Simulation summary

We ran LAK on Mg4TeS2Se in Pmm2, #25 (remark: doubtful) and found that its m_h* (harmonic average over directions) is 0.692 m_e.
We ran r2SCAN on Ga4PAsSb2 in P-4m2 (on the lattice of In4PAsSb2) (remark: without LO-TO splitting) and found that its top zone-centre optical mode is 259 cm⁻¹.
We ran HSE06 on TiSi4TaC6 in P3m1 (remark: doubtful: it includes the strain energy of another functional's geometry) and found that its ΔH_f is -0.12 eV atom⁻¹.
When MgZn2S2Se in P3m1, #156 is calculated with r2SCAN, the ΔH_f is -1.15 eV atom⁻¹.
Experiment gives Cs2GeCl6 (Fm-3m) a formation enthalpy of -1451 kJ/mol, or -1.671 eV/atom (single crystal, 298 K). When Cs2GeCl6 in Fm-3m, #225 is calculated with LDA (remark: doubtful: it includes the strain energy of another functional's geometry), the ΔH_f is -1.63 eV atom⁻¹.
When Ca4HgO5 in I4/m is calculated with r2SCAN, the lowest ω_opt(Γ) (< 0 if imaginary) is 99.12 cm⁻¹.
We ran r2SCAN+D3(BJ) on TiAs2S6 in R3, #146 ((0001) plane strained biaxially by -1.5%) and found that its lowest ω_opt(Γ) (< 0 if imaginary) is 100.2 cm⁻¹.
We ran SOGGA on Ga3Sb3Te4Se2 in P-1, #2 and found that its calculated bandgap energy is 0.00 eV.
We ran HSE06+D3(BJ) on TeSbBr in P3m1, #156 and found that its calculated min. direct gap is 1.111 eV.
When monoclinic Ba2BiTaO6 ((100) plane strained biaxially by +1%) is calculated with r2SCAN, the longest Bi–neighbour distance in the first coordination sphere is 2.373 Å and the perpendicular strain ε_⊥ along the (100) normal is -0.637 %.
We ran PET-OMat-S (machine-learned potential) on HfSc2Au in P4/mmm and found that its bulk modulus is 82 GPa.
When Ti2S4Br3Cl in P1, #1 is calculated with rVV10 (remark: without LO-TO splitting), the top zone-centre optical mode is 551 cm⁻¹.
We ran PBEsol on Nb2ZrTiN4 in P3m1, #156 (remark: without LO-TO splitting) and found that its top zone-centre optical mode is 671 cm⁻¹.
We ran PET-MAD-S 1.6 (machine-learned potential) on VTaRh6 in P4/mmm, #123 and found that its ΔH_f is -0.53 eV atom⁻¹.
We ran optPBE-vdW on Ta3Nb3As3SbP2 in C2, #5 and found that its ΔH_f is -0.54 eV atom⁻¹.
When SnSTe in P63mc (+1% uniaxial strain along [1-100]) is calculated with HSE06+D3(BJ), the cell volume per atom is 25.4 Å^3/atom.
When Pb2CdSn2S5 in R-3m, #166 ((0001) plane strained biaxially by -0.75%) is calculated with HSE06, the calculated min. direct gap is 0.675 eV.
We ran PET-OMat-S (machine-learned potential) on Ti4Co3Cu in Pmmm, #47 and found that its cell volume per atom is 13.5 Å^3/atom.
When NiAs-type TiS ((10-10) plane strained biaxially by -2.4%) is calculated with r2SCAN, the lowest ω_opt(Γ) (< 0 if imaginary) is 250.8 cm⁻¹.
When CsK3Au2BiSb in Pm, #6 is calculated with r2SCAN, the electron band mass is 0.35 m_e.
We ran HSE06 on W3Zn2CdMg6 in Fmmm and found that its calculated bandgap energy is 0.00 eV.
We ran HSE06 on HfZn3 in Pm-3m, #221 (remark: without LO-TO splitting) and found that its top zone-centre optical mode is 189 cm⁻¹.
When IrRh3 in P4/mmm is calculated with LDA (remark: doubtful: it includes the strain energy of another functional's geometry), the ΔH_f is 0.01 eV atom⁻¹.
Experiment gives unstrained LiH (Fm-3m) a volume of 8.16 Å³/atom (diffraction). When LiH in R3m, #160 ((0001) plane strained biaxially by -1.5%) is calculated with PET-MAD-S 1.6 (machine-learned potential), the cell volume per atom is 7.8 Å^3/atom.